DFT results

| Formula | Space group | Case | Method | V/N [A^3/atom] | measured |
|---|---|---|---|---|---|
| Cr3Si-type Nb3Si | - | at a pressure of 2 GPa | r2SCAN meta-GGA | 16.4 | Nb3Si (Pm-3m) at ambient pressure: volume 18.79 Å³/atom (diffraction) |
| ordered PbSnSeTe0.5S0.5 | No. 123 | - | GGA-PBE | 29.6 | - |
| cubic Mn3Ga | No. 225 | +3% [110] uniaxial strain | MACE-MPA-0 (machine-learned potential) | 12.6 | - |
| ordered Cd0.25Mg0.25Hg0.5S0.25Te0.75 | No. 38 | - | PET-OMat-S (machine-learned potential) | 33.3 | - |
| ordered RbAgSi0.5Ge0.5O3 | No. 5 | - | GGA-PBEsol | 16.4 | - |
| PbSn3O8 | No. 65 | - | GGA-PBE | 13.1 | - |
| Ag2Cu3NiSn2 | No. 160 | at a pressure of 3 GPa | GGA-PBE | 15.7 | - |
| ice VIII (H2O) | I41/amd | - | PBE+D3(BJ) | 6.2 | volume 6.20 Å³/atom (diffraction) |
| ordered In0.5Ga0.25Al0.25N | No. 6 | +1% equibiaxial strain in (010) | MACE-MPA-0 (machine-learned potential) | 13.6 | - |
| lanthanum triiodide | No. 176 | - | PW91 | 39.6 | - |
| 2H-tantalum(IV) sulfide | - | - | optB88-vdW | 19.6 | volume 19.18 Å³/atom (diffraction) |
| YTiSi | No. 129 | - | GGA-PBE | 20.6 | - |